Computed values

HSE06 gives rhombohedral LaGaO3 (space group R-3c) (+3.6% shear strain between [0001] and [1-100]) a calculated band gap of 5.3 eV. When unstrained LaGaO3 (orthorhombic perovskite, Pnma) is measured, the band gap is 4.4 eV.
SOGGA11 predicts that MnPtCoSn (space group F-43m) has a density of states within about 0.2 eV of the Fermi level of 0.827 states/eV per atom, a mean Fermi velocity of 3.123 10⁵ m/s, a spin polarisation near the Fermi level of -51.33 % and a largest spin moment on one atom of 3.698 μB.
MACE-MPA-0 (machine-learned potential) gives CoNb (space group R-3m) (remark: doubtful: it relaxed to a cell whose proportions differ from the given one's by over 8%) a volume of 15 Å³/atom.
PBEsol gives InCu<sub>2</sub>BaS<sub>4</sub> (space group I-42m) a density of states within about 0.2 eV of the Fermi level of 0.395 states/eV per atom.
MS0 predicts that NpCl3 (space group P63/m) (+1.5% uniaxial strain along [0001]) has a largest spin moment on one atom of 3.972 μB, an energy relative to the unstrained cell of 0.709 meV/atom and a uniaxial stress, positive in tension of 0.601 GPa.
TASK gives CrRbS<sub>2</sub>O<sub>8</sub> (space group P-3) a largest spin moment on one atom of 3.031 μB.
r2SCAN gives 4H-Ge (space group P63/mmc) (+1.5% shear strain between [0001] and [11-20]) (remark: without LO-TO splitting) a top optical phonon of 297 cm-1. In experiments on unstrained Ge (diamond type, Fd-3m), the highest zone-centre phonon is 301 cm⁻¹ (Raman scattering).
r2SCAN gives Zr2WRu3Si3 (space group Amm2) (-3% biaxial strain in the (001) plane) a volume of 15 Å³/atom.
HSE06 predicts that Ga2Sb2Te5Se (space group P1) (remark: doubtful) has a hole mass (harmonic mean over directions) of 0.471 m_e.
LAK predicts that Ru<sub>3</sub>Cr (space group Pm-3m) (+0.8% [001] uniaxial strain) has a density of states within about 0.2 eV of the Fermi level of 1.048 states/eV per atom, a mean Fermi velocity of 4.509 10⁵ m/s, an energy relative to the unstrained cell of 0.617 meV/atom and a uniaxial stress, positive in tension of 1.990 GPa.
PET-MAD-S 1.6 (machine-learned potential) gives InPd<sub>2</sub>Sr (space group Pmma) (under biaxial strain of +1% in the (001) plane) a volume of 23 Å³/atom.
rVV10 gives C<sub>5</sub>H<sub>6</sub>IN<sub>3</sub>O<sub>2</sub> (space group P2<sub>1</sub>2<sub>1</sub>2<sub>1</sub>) (under 0.5 GPa) a volume of 12 Å³/atom. As measured, C5H6IN3O2 (P212121) at ambient pressure has a volume of 12.28 Å³/atom (173 K, diffraction).
HSE06 predicts that Ag<sub>2</sub>GeSSe<sub>2</sub> (space group Cmc2<sub>1</sub>) (under biaxial strain of +2.4% in the (001) plane) has a lattice constant a of 12.75 Å, a lattice constant b of 7.419 Å, a lattice constant c of 6.435 Å, a density of 5.219 g/cm³, a mean distance to the nearest neighbour of 2.425 Å and a shortest distance from Ag to its first shell of neighbours of 2.651 Å.
HSE03 predicts that FeSbO<sub>4</sub> (iron antimonate) (space group I4<sub>1</sub>md) (+2.4% (001) biaxial strain, out-of-plane dimension fixed) has a calculated band gap of 2.5 eV.
PBEsol predicts that La<sub>2</sub>MgSiSe<sub>6</sub> (space group R-3) has a volume of 24 Å³/atom.
r2SCAN gives SnPd<sub>3</sub> (space group P6<sub>3</sub>/mmc) a volume of 16 Å³/atom. Experimentally, SnPd3 (Pm-3m) has a volume of 15.61 Å³/atom (diffraction).
r2SCAN gives ordered Zr<sub>0.5</sub>Ti<sub>1.5</sub>B (space group P1) (P1 site ordering, fraction of unlike pairs = 46%) a volume of 14 Å³/atom.
HSE06 predicts that Bi<sub>2</sub>Se<sub>3</sub> (bismuth(III) selenide) (space group P-42<sub>1</sub>c) has a calculated band gap of 1.4 eV. In the lab, Bi2Se3 (tetradymite type, R-3m) shows a band gap of 0.28 eV.
r2SCAN gives SrB2PbO6 (space group R-3) a volume of 13 Å³/atom.
HSE06 predicts that OsTa<sub>3</sub> (space group Pm-3n) (uniaxial [110] strain of +1.5%, laterally clamped) has a calculated band gap of 0.0 eV.
LDA predicts that CdLi<sub>2</sub>SiS<sub>2</sub>Se<sub>2</sub> (space group Pc) (remark: doubtful: it includes the strain energy of another functional's geometry) has an energy of formation of -0.9 eV/atom.
PBEsol predicts that MnAl (manganese aluminum) (space group P4/mmm) (120° spin spiral) has a net moment of 0.0 μB/atom.
LDA predicts that Ni<sub>7</sub>Fe (space group P-6m2) has an orbital moment of the most magnetic element of 0.055 μB, a Poisson's ratio (Hill average) of 0.327, a longitudinal speed of sound in a polycrystal of 6.319 km/s, a transverse speed of sound in a polycrystal of 3.207 km/s and an elastic Debye temperature of 494.3 K.
r2SCAN0 gives chalcopyrite silver aluminium selenide an onset of strong absorption (10 per μm) of 4.521 eV, a reflectance at 589 nm of 16.39 %, a refractive index at 589 nm of 2.361, an extinction coefficient at 589 nm of 0.000, a refractive index at 193 nm of 2.687 and an extinction coefficient at 193 nm of 1.319. When it is measured, the refractive index is 2.47 (chalcopyrite).
r2SCAN gives orthorhombic inverse perovskite Sr<sub>3</sub>SiO a mean electron mass of 0.19 m_e.
GLLB-SC gives InCuMg<sub>2</sub>Se<sub>4</sub> (space group I-4) (under 6 GPa) a hole mass (harmonic mean over directions) of 0.486 m_e.
r2SCAN predicts that Sc3Au2In (space group P4/mmm) has a bulk modulus of 96 GPa.
mTASK gives Au<sub>4</sub>NbZn<sub>3</sub> (space group P4/mmm) a density of states within about 0.2 eV of the Fermi level of 0.344 states/eV per atom.
PBEsol gives Ge5S7 (space group C2/m) an energy of formation of -0.3 eV/atom.
HSE06+D3(BJ) predicts that ordered MoS<sub>0.5</sub>Se<sub>1.5</sub> (space group Pmm2) has a calculated smallest direct gap of 1.361 eV.
r2SCAN gives GeCl<sub>2</sub>F (space group I4/mmm) an energy of formation of -1.3 eV/atom.
PBEsol gives orthorhombic SrSnO3 (space group Pnma) (+3.6% shear strain between [001] and [010]) a mean electron mass of 0.40 m_e.